First-principles data

[GGA-PBEsol] CsNa2AgO2 [I4/mmm]: formation energy = -1.00 eV/atom
[GGA-PBEsol] MgHg3STe3 [R3m]: bulk modulus = 42 GPa
[TPSS] SrAgTeCl [P4/nmm]: volume = 26.8 Å³/atom
[r²SCAN] InGaB2As4 [Cm], external pressure of 2.5 GPa: calculated band gap = 0.45 eV
[HISS] MgMoO4 [C2/c]: calculated smallest direct gap = 4.873 eV [expt.: MgMoO4 (C2/m): optical gap 4.97 eV (the energy at which the edge's Urbach tails converge, from 100 to 500 K, by optical absorption, on a single crystal)]
[GGA-PBEsol] Mn2Rh3Ge [P-3m1]: elastic constant C13 = 134.5 GPa, elastic constant C33 = 379.9 GPa, elastic constant C44 = 84.96 GPa, largest spin moment on one atom = 3.606 μB, magnetocrystalline anisotropy (positive for an easy axis) = 0.023 meV/atom, magnetocrystalline anisotropy per volume (positive for an easy axis) = 0.279 MJ/m³
[GGA-PBEsol] Pd2CuGa [P4/mmm], +0.8% isotropic strain within the (001) plane (remark: without LO-TO splitting): highest zone-center phonon = 228 cm-1
[MACE-MPA-0 (machine-learned potential)] Li3AuS2 [R32] (remark: without LO-TO splitting): highest zone-center phonon = 520 cm-1
[r²SCAN+D3(BJ)] C6H4ClN3 [P-1] (remark: doubtful): hole mass (harmonic mean over directions) = 4.152 m_e
[GGA-PBEsol] Fe2Ni3Ge [P-3m1], external pressure of 3 GPa: change in volume = -1.565 %
[HSE] Na6Fe2O5 [Cm]: magnetic moment = 0.00 μB/atom
[r²SCAN] Be3Zn4S5Se2 [R3m]: formation energy = -0.98 eV/atom